Simulation summary

We ran PBEsol on BaLaFe2O6 (space group Fm-3m) (spins ferromagnetic) and found that its ΔE_f is -2.23 eV atom⁻¹.
When IrWO5 (space group Amm2) (-1% uniaxial strain along [010]) is calculated with r2SCAN, the unit-cell parameter a is 3.761 angstrom, the unit-cell edge length b is 3.881 angstrom, the length of lattice vector c is 12.38 angstrom, the mass density is 8.380 g/cc, the avg. NN distance r_NN is 1.881 angstrom and the shortest center-to-vertex distance in the O coordination polyhedron is 1.780 angstrom.
We ran PBEsol on TaMoW2 (space group Pmmm) and found that its ΔE_f is -0.11 eV atom⁻¹.
When ordered Ba0.5Sr0.5ZrO3 (space group P4/mmm) is calculated with RPBE+U, the CBM effective mass is 0.50 m0.
We ran PBEsol on ordered InP0.25Sb0.75 (space group Cm) (+0.8% biaxial strain in the (010) plane) and found that its energy relative to the unstrained structure is 1.154 meV per atom and its mean in-plane normal stress in the tension-positive convention is 0.722 GPa.
Experiment gives unstrained CaSi2 (layered Zintl phase, R-3m) a highest zone-centre phonon of 415 cm⁻¹ (powder, Raman spectroscopy). When EuGe2-type CaSi2 (space group P-3m1) (-0.75% biaxial strain in the (11-20) plane) is calculated with LDA (remark: without LO-TO splitting), the maximum zone-center phonon frequency (no LO-TO splitting) is 446 cm^-1.
We ran PBE on CsAlSiO4 (space group P63) (remark: doubtful: it includes the strain energy of another functional's geometry) and found that its ΔE_f is -2.73 eV atom⁻¹.
We ran PBEsol on Cd3Tl (space group R-3m) and found that its electronic density of states near the Fermi level (within about 0.2 eV) is 0.332 states/eV per atom.
When ordered Ga0.25Al0.75N (space group Pm) (+2.25% biaxial strain in the (001) plane) is calculated with PBEsol, the unit-cell parameter a is 5.157 angstrom, the unit-cell edge length b is 3.200 angstrom, the length of lattice vector c is 5.343 angstrom, the mass density is 3.892 g/cc, the avg. NN distance r_NN is 1.909 angstrom and the shortest center-to-vertex distance in the Ga coordination polyhedron is 1.954 angstrom.
We ran LDA on ordered PbZr0.5Ti0.5O3 (space group P4mm) and found that its unit-cell parameter a is 3.967 angstrom, its length of lattice vector c is 8.290 angstrom, its mass density is 8.268 g/cc, its avg. NN distance r_NN is 2.057 angstrom, its shortest center-to-vertex distance in the Zr coordination polyhedron is 1.974 angstrom and its largest Zr–ligand distance in the first coordination shell is 2.035 angstrom.
When Sc4Y3N7 (space group C2/m) is calculated with r2SCAN, the V/N is 12.8 Å³ per atom.
We ran PW91 on ordered Hf0.5Zr0.5C (space group R-3m) and found that its electronic density of states near the Fermi level (within about 0.2 eV) is 0.147 states/eV per atom.
When YTaO4 (M fergusonite (monoclinic)) is measured, the highest zone-centre phonon is 825 cm⁻¹ (Raman-active modes only, Raman spectroscopy). We ran PBEsol on YTaO4 (space group P-4m2) (remark: without LO-TO splitting) and found that its maximum zone-center phonon frequency (no LO-TO splitting) is 664 cm^-1.
In experiments on Fe0.5Ni0.5 (alloy, Fm-3m), the saturation moment per atom is 1.65 μB (magnetisation). When L10 NiFe (space group P4/mmm) (started as P4/mmm) is calculated with WC, the net spin moment is 1.56 μ_B/atom.
We ran r2SCAN on AuCu3-type YPd3 and found that its compression modulus is 139 GPa.
We ran PBEsol on CrCo2Al (space group Fm-3m) (+1.5% biaxial strain in the (111) plane, other dimensions held) (remark: doubtful) and found that its energy relative to the unstrained structure is 8.132 meV per atom.
When InGaO3 (space group I4/mcm) (at 7.5 GPa) is calculated with r2SCAN, the hole eff. mass (directional harmonic avg.) is 0.892 m0.
Experiment gives Li2AuGa (F-43m) a volume of 14.81 Å³/atom (diffraction). We ran SevenNet-l3i5 (machine-learned potential) on Li2AuGa (space group F-43m) and found that its V/N is 15.4 Å³ per atom.
When MoRu3 (space group P-6m2) is calculated with PBE, the V/N is 14.2 Å³ per atom.
When InAl6PAs6 (space group Imm2) is calculated with WC, the CBM effective mass is 0.37 m0.
We ran MACE-MPA-0 (machine-learned potential) on a 2D sheet of ordered Sn0.5Si0.5S0.5Se1.5 (+1.2% biaxial strain in its plane) and found that its energy relative to the unstrained structure is 3.320 meV per atom and its average in-plane stress (tensile positive) is 1.123 N/m.
When ordered Sc0.6Al0.4N (space group C2/m) (+1.5% uniaxial strain along [100]) is calculated with PET-OMAD-S (machine-learned potential), the V/N is 10.2 Å³ per atom.
We ran r²SCAN+D3(BJ) on Zn3HgSe4 (space group Pm) and found that its calculated smallest direct gap is 1.002 eV.
When ordered Ge1.5Sn1.5N4 (space group P-6) is calculated with HSE06@PBE, the calculated smallest direct gap is 2.002 eV.
When AcH2 (space group Fm-3m) (-2.25% uniaxial strain along [111]) is calculated with r2SCAN, the V/N is 17.0 Å³ per atom.
We ran vdW-DF on InAl2Sb3 (space group Cm) (Cm order with 44% unlike pairs) and found that its calculated bandgap is 0.63 eV.
When Zr6Al2CO (space group C2/m) is calculated with SevenNet-0 (machine-learned potential), the compression modulus is 135 GPa.
In the lab, GdScO3 (perovskite, Pnma) shows a density of 6.638 g/cm³ (from unit-cell volume). We ran PBE on GdScO3 (space group P3m1) and found that its unit-cell parameter a is 3.586 angstrom, its length of lattice vector c is 5.836 angstrom, its mass density is 6.394 g/cc and its avg. NN distance r_NN is 2.179 angstrom.
We ran PBEsol on cubic SnP (-3% uniaxial strain along [001]) and found that its electronic density of states near the Fermi level (within about 0.2 eV) is 0.321 states/eV per atom and its uniaxial stress (tension positive) is -6.273 GPa.
When Li3MnZn2Ge2 (space group P-3m1) is calculated with PBE, the ΔE_f is -0.19 eV atom⁻¹.
When Sr3SiSe (space group P3m1) is calculated with PET-OMat-S (machine-learned potential), the V/N is 35.5 Å³ per atom.
When Pb3CdSSe3 (space group R3m) (-1% biaxial strain in the (0001) plane) is calculated with HSE06, the calculated smallest direct gap is 0.919 eV.